Q: What does Stillinger-Weber (force field) give for HgZnTe2 [R3m] (remark: without LO-TO splitting)?
A: The highest zone-center phonon frequency is 266 cm-1.

Task: estimate the GGA-PBEsol result for O6 Pb1 Sn1 Sr1 Ti1 [P4mm] (at the lattice parameters of BaSrTiSnO6) (remark: doubtful).
Answer: mean electron effective mass 0.72 m_e

Task: estimate the GGA-PBE result for Fe1 Ni3 Pt1 [I4mm] (biaxially strained by -1% in the (001) plane).
Answer: lattice constant a 2.593 Å, lattice constant c 17.98 Å, density 11.73 g/cm³, mean distance to the nearest neighbour 2.525 Å, shortest distance from Fe to its first shell of neighbours 2.510 Å and longest distance from Fe to its first shell of neighbours 2.593 Å

Q: What does MACE-MPA-0 (machine-learned potential) give for Ag1 Au1 Hg2 [Fm-3m]?
A: The volume is 20.3 Å³/atom.

Task: estimate the LDA result for Cu2 Ni1 [Fm-3m] (remark: doubtful: differences from other cells or methods may come from unequal k-meshes, smearings or other settings).
Answer: lowest optical phonon at the zone centre (negative if imaginary) 204.9 cm⁻¹

Q: What does GGA-PBEsol give for zinc-blende BeS [F-43m]?
A: The bulk modulus is 97 GPa.
In experiments on it, the bulk modulus is 105 GPa.

Task: estimate the PET-MAD-S 1.6 (machine-learned potential) result for C2 N3 Nb3 Ta2 [Amm2] (biaxially strained by +2% in the (001) plane).
Answer: energy relative to the unstrained cell 17.35 meV/atom and mean in-plane stress, positive in tension 12.12 GPa

Q: What does GFN1-xTB (tight binding) give for a sheet of WMoS4 (-0.75% biaxial strain in its plane)?
A: The energy relative to the unstrained cell is 1.311 meV/atom and the mean in-plane stress, positive in tension is -0.949 N/m.